Computed values

With r²SCAN, we obtain for SrTiF6 (strontium hexafluorotitanate) (space group R-3m) a lattice parameter a of 7.157 angstrom, a lattice constant c of 6.985 angstrom, a calculated density of 4.011 g/cc and a mean nearest-neighbor separation of 1.965 angstrom.
With r²SCAN, we obtain for Mg6NiPd4Pt (space group I4/mmm) (-0.8% [001] uniaxial strain) a lattice parameter a of 4.272 angstrom, a lattice constant c of 20.13 angstrom, a calculated density of 7.463 g/cc, a mean nearest-neighbor separation of 2.705 angstrom, a shortest bond length from Pt to its first coordination sphere of 2.685 angstrom and a maximum first-shell Pt–neighbour separation r_max of 3.021 angstrom.
Calculations on ZnV2O6 (space group Amm2) with r²SCAN yield a lattice parameter a of 5.144 angstrom, a b-axis lattice constant of 5.380 angstrom, a lattice constant c of 9.646 angstrom, a calculated density of 3.275 g/cc, a mean nearest-neighbor separation of 1.746 angstrom and a shortest bond length from V to its first coordination sphere of 1.570 angstrom. Experimentally, ZnV2O6 (C2) has a density of 4350 kg/m³.
Calculations on YHBr2 (space group P63/mmc) (+2.4% biaxial strain in the (0001) plane) with r2SCAN+D3(BJ) yield a lattice parameter a of 3.908 angstrom, a lattice constant c of 13.88 angstrom, a calculated density of 4.517 g/cc, a mean nearest-neighbor separation of 2.597 angstrom, a shortest bond length from Br to its first coordination sphere of 2.937 angstrom and a maximum first-shell Br–neighbour separation r_max of 2.937 angstrom.
With r2SCAN+D3(BJ), we obtain for CF5NS2 (space group P-1) (under 4 GPa) a lattice parameter a of 4.507 angstrom, a b-axis lattice constant of 6.820 angstrom, a lattice constant c of 7.198 angstrom, a calculated density of 2.799 g/cc, a mean nearest-neighbor separation of 1.497 angstrom and a shortest bond length from N to its first coordination sphere of 1.217 angstrom. Measurements on CF5NS2 (P-1) find a = 4.851, b = 7.407, c = 7.946 Å (single crystal, low-temperature single-crystal X-ray diffraction, on the paper's own axes).
Calculations on LaPdPt2Si2 (space group P-3m1) with r²SCAN yield a lattice parameter a of 4.213 angstrom, a lattice constant c of 7.055 angstrom, a calculated density of 10.59 g/cc and a mean nearest-neighbor separation of 2.618 angstrom.
With r²SCAN, we obtain for InSn2 (space group C2/m) a lattice parameter a of 5.721 angstrom, a b-axis lattice constant of 3.359 angstrom, a lattice constant c of 8.560 angstrom, a calculated density of 7.205 g/cc, a mean nearest-neighbor separation of 3.317 angstrom and a lattice angle β of the conventional cell of 99.22 °.
With r²SCAN, we obtain for AsIn3PSb (space group Cm) a lattice parameter a of 14.51 angstrom, a b-axis lattice constant of 4.376 angstrom, a lattice constant c of 6.179 angstrom, a calculated density of 5.353 g/cc, a mean nearest-neighbor separation of 2.622 angstrom and a lattice angle β of the conventional cell of 115.2 °.
Calculations on BiIn2Ni4SbTi4 (space group I-4) (ε_biax = -1% in the (001) plane) with HSE yield a lattice parameter a of 5.854 angstrom, a lattice constant c of 11.94 angstrom, a calculated density of 8.007 g/cc, a mean nearest-neighbor separation of 2.527 angstrom, a shortest bond length from Ti to its first coordination sphere of 2.498 angstrom and a maximum first-shell Ti–neighbour separation r_max of 3.058 angstrom.
With r²SCAN, we obtain for GeIrPd (space group P-62m) a lattice parameter a of 6.412 angstrom, a lattice constant c of 3.807 angstrom, a calculated density of 13.65 g/cc and a mean nearest-neighbor separation of 2.484 angstrom.
With r²SCAN, we obtain for As2BaIr2 (space group I4/mmm) a lattice parameter a of 4.067 angstrom, a lattice constant c of 12.99 angstrom, a calculated density of 10.38 g/cc, a mean nearest-neighbor separation of 2.653 angstrom and a mean Ir–neighbor distance (4 nearest neighbors) of 2.459 angstrom. When it is measured, a = 4.052, c = 12.787 Å (polycrystal, 295 K, powder X-ray diffraction).
Calculations on chalcopyrite MgSiN2 (space group I-42d) (+3% biaxial strain in the (001) plane) with r²SCAN yield a lattice parameter a of 4.725 angstrom, a lattice constant c of 7.637 angstrom, a calculated density of 3.132 g/cc, a mean nearest-neighbor separation of 1.847 angstrom, a shortest bond length from Si to its first coordination sphere of 1.754 angstrom and a maximum first-shell Si–neighbour separation r_max of 1.754 angstrom. Experimentally, unstrained MgSiN2 (Pna21) has a density of 3.12 g/cm³ (X-ray density, X-ray powder diffraction).